First-principles data

Compound & Symmetry & lab value & Method & Remark & Bulk modulus K [GPa] \\
\hline
LaBiTiAlO6 & R3 & - & MACE-MPA-0 (machine-learned potential) & - & 153 \\
RuCaSr$_{2}$S$_{6}$ & I4/m & - & SevenNet-0 (machine-learned potential) & - & 61 \\
LiSrSb & P$\bar{6}$m2 & - & optB88-vdW & - & 33 \\
SrCuBiTe3 & P21/m & - & PBEsol & - & 35 \\
In3AlPSb3 & Amm2 & - & PET-MAD-S 1.6 (machine-learned potential) & - & 48 \\
barium hexafluorotitanate & Fm$\bar{3}$m & - & vdW-DF-cx & - & 49 \\
RbCl$_{2}$F & P4/mmm & - & PET-MAD-S 1.6 (machine-learned potential) & - & 22 \\
TaMg$_{2}$N$_{3}$ & C2/c & - & PET-MAD-S 1.6+D3(BJ) (machine-learned potential) & - & 144 \\
CuGaS2 & Cc & CuGaS2 (I-42d): bulk modulus = 97 GPa & r2SCAN & - & 86 \\
Sr2AuP & R3m & - & PET-OMAD-S (machine-learned potential) & - & 36 \\
Ag6CuNiIn4 & Cm & - & PBEsol & - & 102 \\
Pb$_{3}$SnS$_{3}$Se & Cm & - & PBEsol & - & 58 \\
In$_{3}$As$_{2}$P & I$\bar{4}$m2 & - & PET-OMAD-S (machine-learned potential) & - & 56 \\
B$_{3}$As$_{2}$Sb & P3m1 & - & PBEsol & - & 125 \\
SnPt$_{2}$Mg & I4/mmm & - & MACE-MPA-0 (machine-learned potential) & doubtful: it relaxed to a cell whose proportions differ from the given one's by over 8% & 122 \\
Zr$_{2}$BiNaO$_{6}$ & R3 & - & HSE03+SOC & - & 98 \\